Calculated properties

RbSnScF6 [P1]; PET-MAD-S 1.6 (machine-learned potential) (remark: doubtful); formation energy -3.4 eV/atom
AgCoSe2 (silver cobalt selenide) [I-42d, No. 122]; r²SCAN; formation energy -0.2 eV/atom
TaNbW2C3 [R3m]; GGA-PBEsol; elastic constant C33 516.1 GPa; elastic constant C44 134.0 GPa; Poisson's ratio (Hill average) 0.289; longitudinal speed of sound in a polycrystal 6.130 km/s; transverse speed of sound in a polycrystal 3.339 km/s; elastic Debye temperature 489.6 K
AgGa3As2Te2 [P-4m2, No. 115]; PET-OMat-S (machine-learned potential); shear modulus (Hill average) 21.81 GPa; Young's modulus (Hill average) 56.81 GPa; elastic constant C11 81.03 GPa; elastic constant C12 24.29 GPa; elastic constant C13 36.88 GPa; elastic constant C33 73.23 GPa
CaVBr5Cl [P1, No. 1]; r2SCANh; largest spin moment on one atom 1.076 μB
In3Ga2P3Sb2 [R3m, No. 160], +3% strain applied along the [1-100] axis; PET-OMat-S+D3(BJ) (machine-learned potential) (remark: without LO-TO splitting); highest zone-center phonon 345 cm-1
CuZrP2 [P4/nmm]; r²SCAN; theoretical band gap 0.0 eV
omega-titanium, -0.75% strain applied along the [0001] axis; GGA-PBEsol; volume 16 Å³/atom [measured: unstrained Ti (P63/mmc): volume = 17.66 Å³/atom (diffraction)]
ZnCd2Hg3Te6 (zinc cadmium mercury telluride) [P3m1, No. 156]; GGA-PBEsol; elastic constant C44 12.99 GPa; Poisson's ratio (Hill average) 0.345; longitudinal speed of sound in a polycrystal 3.002 km/s; transverse speed of sound in a polycrystal 1.459 km/s; elastic Debye temperature 151.8 K
SrCdZn2Si2 (strontium cadmium zinc silicide) [P-3m1, No. 164]; r²SCAN; density of states within about 0.2 eV of the Fermi level 0.163 states/eV per atom; Drude plasma energy (mean over directions) 2.439 eV; Drude plasma energy (in the basal plane) 2.692 eV; Drude plasma energy (along c) 1.830 eV; resistivity times mean free path, ρλ (mean over directions) 50.74 10⁻¹⁶ Ω m²; resistivity times mean free path, ρλ (in the basal plane) 42.10 10⁻¹⁶ Ω m²
La6LuScO2 (lanthanum lutetium scandium oxide) [Fm-3m, No. 225]; MACE-MPA-0 (machine-learned potential); lowest optical phonon at the zone centre (negative if imaginary) -25.41 cm⁻¹
InGa2AlP4 (indium gallium aluminum phosphide) [C2/m, No. 12]; GFN1-xTB (tight binding); lowest optical phonon at the zone centre (negative if imaginary) 72.68 cm⁻¹